Computed values

Pt<sub>3</sub>Ni<sub>4</sub> (space group R-3m, #166)
functional: PET-OMat-S (machine-learned potential)
V/N: 13.2 Å³ per atom

Mg<sub>2</sub>ScZn (space group I4/mmm, #139)
functional: DFT (PBEsol)
V/N: 19.8 Å³ per atom

SrLaZn<sub>2</sub>Si<sub>2</sub> (space group P-3m1, #164)
functional: WC
V/N: 22.6 Å³ per atom

CsRb2Ag3Sb2 (space group R-3m)
functional: r2SCAN meta-GGA
V/N: 34.9 Å³ per atom

BaTeO4 (space group P21/c)
functional: r2SCAN meta-GGA
V/N: 17.0 Å³ per atom
experimental value: volume = 16.71 Å³/atom (295 K, diffraction)

Sr<sub>4</sub>PBr<sub>5</sub> (space group C2/m, #12)
functional: HSE06 hybrid DFT
V/N: 36.5 Å³ per atom

Sr<sub>2</sub>HgPd<sub>4</sub>Sb<sub>3</sub> (space group P-4m2, #115)
functional: DFT (PBEsol)
V/N: 22.7 Å³ per atom

GaAlGe (space group F-43m, #216)
functional: r2SCAN meta-GGA
V/N: 19.8 Å³ per atom

Co(dca)2 (space group P4<sub>2</sub>/mnm, #136)
functional: r2SCAN+rVV10
V/N: 14.5 Å³ per atom
experimental value: CoC4N6 (Pnnm): volume = 14.16 Å³/atom (123 K, diffraction)

BiSb<sub>3</sub>S<sub>2</sub>Se<sub>4</sub> (space group Pm, #6)
functional: PET-OMat-S+D3(BJ) (machine-learned potential)
V/N: 26.1 Å³ per atom

YTiCu<sub>3</sub>Pd<sub>3</sub> (space group Pm, #6)
functional: HSE06 hybrid DFT
V/N: 15.4 Å³ per atom

PdAuAgSn<sub>2</sub> (space group P3m1, #156)
functional: HSE06 hybrid DFT
V/N: 20.7 Å³ per atom